Compound & Space group & Functional & Volume [Å³ per atom] & experiment \\
\hline
Sc$_2$Pt$_4$SiGe & Amm2 & HSE06 & 16.2 & - \\
hexagonal URe$_2$ & - & MACE-MPA-0 (machine-learned potential) & 18.1 & volume = 18.24 Å³/atom (diffraction) \\
YTaN$_2$ & P6$_3$/mmc & PBEsol & 11.8 & - \\
tantalum dioxide (TaO$_2$) & P2$_1$/c & HSE06 & 11.7 & TaO2 (I41/a): volume = 11.31 Å³/atom (diffraction) \\
Ti$_2$FeIr$_2$PdGa$_2$ & P$\bar{4}$m2 & r2SCAN & 13.9 & - \\
BaAg$_2$O$_2$ & I4$_1$/amd & MACE-MPA-0 (machine-learned potential) & 19.7 & - \\
Fr$_4$HgAsP & P2$_1$/m & HSE06 & 49.3 & - \\
B2 Ir2 Tb1 & Fddd & PET-OMat-S (machine-learned potential) & 14.8 & - \\
BaSr$_3$Ca$_4$Sn$_4$ & Pm & HSE06 & 36.1 & - \\
ZnPb$_3$S$_4$ & Pm$\bar{3}$m & SevenNet-l3i5 (machine-learned potential) & 24.9 & - \\
Ca$_3$Cu$_7$MgZn & R3m & LDA & 15.6 & - \\
Ti$_6$Bi$_2$P & P$\bar{6}$2m & r2SCAN & 18.2 & - \\
HfZr$_3$Se$_4$H$_8$ & R3m & PET-OMAD-S (machine-learned potential) & 11.8 & - \\
Ba4LiCu2AgAs4 & Cm & r2SCAN & 30.7 & - \\
Ba$_2$CaSeO$_6$ & Fm$\bar{3}$m & r2SCAN & 13.8 & - \\
GeGa2Te4 & I-4 & B3PW91 & 34.5 & - \\
Ta$_2$VFe & Fm$\bar{3}$m & PBEsol & 14.3 & - \\
Sr$_4$Te$_3$S & Pm$\bar{3}$m & PBEsol+D3(BJ) & 32.5 & - \\
Mg3Y3IrZn2 & P-62m & PET-MAD-S 1.6 (machine-learned potential) & 22.0 & - \\
Zn$_2$CuAg$_{12}$ & Immm & r2SCAN & 16.5 & - \\
SrMg$_5$Te$_5$Se & Cm & HSE06 & 26.9 & - \\
ZrSc$_2$Pt$_3$Zn$_3$ & Amm2 & BEEF-vdW & 17.9 & - \\
CuAgSnS$_2$Se & P2$_1$ & PET-OMAD-S (machine-learned potential) & 22.5 & - \\
Ni$_3$ZnO$_7$ & R$\bar{3}$ & PET-OMAD-S (machine-learned potential) & 10.0 & - \\